First-principles data

Crystal & Symmetry & Case & Functional & Result & expt. \\
\hline
In1 N3 Sc2 & P$\bar{3}$m1 & - & SevenNet-l3i5 (machine-learned potential) & elastic constant C44 83.35 GPa; Poisson's ratio (Hill average) 0.268; longitudinal speed of sound in a polycrystal 7.407 km/s; transverse speed of sound in a polycrystal 4.172 km/s; elastic Debye temperature 603.0 K & - \\
Ni4 Ta3 & R$\bar{3}$ & - & EAM (force field) & elastic constant C44 69.74 GPa & - \\
cubic caesium germanium chloride & - & - & PBEsol & elastic constant C44 12.12 GPa; Poisson's ratio (Hill average) 0.274; longitudinal speed of sound in a polycrystal 3.833 km/s; transverse speed of sound in a polycrystal 2.139 km/s; elastic Debye temperature 232.7 K & - \\
N2 Nb1 Ta1 & P$\bar{6}$ & - & PET-OMAD-S (machine-learned potential) & elastic constant C44 190.7 GPa; Poisson's ratio (Hill average) 0.252; longitudinal speed of sound in a polycrystal 6.721 km/s; transverse speed of sound in a polycrystal 3.869 km/s; elastic Debye temperature 570.2 K & - \\
Al2 Li1 Rh1 & Fm$\bar{3}$m & - & PBE & elastic constant C44 101.3 GPa; Poisson's ratio (Hill average) 0.286; longitudinal speed of sound in a polycrystal 6.344 km/s; transverse speed of sound in a polycrystal 3.472 km/s; elastic Debye temperature 479.8 K & - \\
Rh & Fm-3m & - & PBEsol & elastic constant C44 217.3 GPa; Poisson's ratio (Hill average) 0.251; longitudinal speed of sound in a polycrystal 6.603 km/s; transverse speed of sound in a polycrystal 3.806 km/s; elastic Debye temperature 526.0 K & C44 = 184 GPa (single crystal), Poisson's ratio = 0.26 (polycrystal, 295 K), longitudinal speed of sound = 6190 m/s, transverse speed of sound = 3470 m/s, Debye temperature = 528.6 K (polycrystal, calorimetric, adiabatic calorimetry at 1.4-4.2 K) \\
Al4 Co1 Pt1 & I422 & - & MACE-MPA-0 (machine-learned potential) & elastic constant C44 42.84 GPa; Poisson's ratio (Hill average) 0.327 & - \\
Ba2HgCoO4 & P4/mmm & - & PET-OMat-S (machine-learned potential) & elastic constant C44 10.87 GPa & - \\
Se1 Te1 Zn2 & P3m1 & - & SevenNet-0 (machine-learned potential) & elastic constant C44 11.51 GPa & - \\
Pt1 Sn2 & Fm$\bar{3}$m & in the unit cell of PtGa$_{2}$ & PBEsol & elastic constant C44 22.33 GPa; Poisson's ratio (Hill average) 0.458; longitudinal speed of sound in a polycrystal 5.294 km/s; transverse speed of sound in a polycrystal 1.467 km/s; elastic Debye temperature 192.2 K & - \\
C1 Ge5 Si4 & R3m & - & GFN1-xTB (tight binding) & elastic constant C44 30.72 GPa & - \\
As3 Ga2 In1 & P6$_{3}$mc & - & PBEsol & elastic constant C44 28.17 GPa; Poisson's ratio (Hill average) 0.269; Vickers hardness (empirical estimate) 5.160 GPa; longitudinal speed of sound in a polycrystal 4.469 km/s; transverse speed of sound in a polycrystal 2.511 km/s; elastic Debye temperature 286.6 K & - \\